DFT results

compound  space group  case  theory  remark  average volume per atom [Å3/atom]  observed
Fe₂CuSr₃O₆  #123  -  DFT (PBEsol)  -  12.9  -
Co₃BN₃  #123  -  rVV10  not the ground state; doubtful  9.1  -
Si₃C₂Ge  #156  at 4.5 GPa  GFN1-xTB (tight binding)  -  14.4  -
Ga₄PSb₃  #38  -  PET-OMat-S (machine-learned potential)  -  27.6  -
InGa2AlAs4  Pm  -  DFT (PBE)  -  25.1  -
GeO₂  #119  +1% biaxial strain in the (100) plane  PET-MAD-S 1.6 (machine-learned potential)  -  17.2  unstrained GeO2 (P42/mnm): volume 9.26 Å³/atom (diffraction)
AlInScN₃  #164  P-3m1 order with 17% unlike pairs  PET-OMAD-S (machine-learned potential)  -  10.6  -
TiCr2Ge6  C222  -  DFT (PBE)  -  14.9  -
AgSr₂O₄  #139  -  DFT (PBE)  -  15.0  -
Ti₂LaSbO₆  #8  at 16 GPa  AM05  -  11.2  -
Al₂NP  #160  -  DFT (PBEsol)  -  15.0  -
InAlSb2  Cm  +0.5% biaxial strain in the (100) plane  PET-OMat-S (machine-learned potential)  -  26.3  -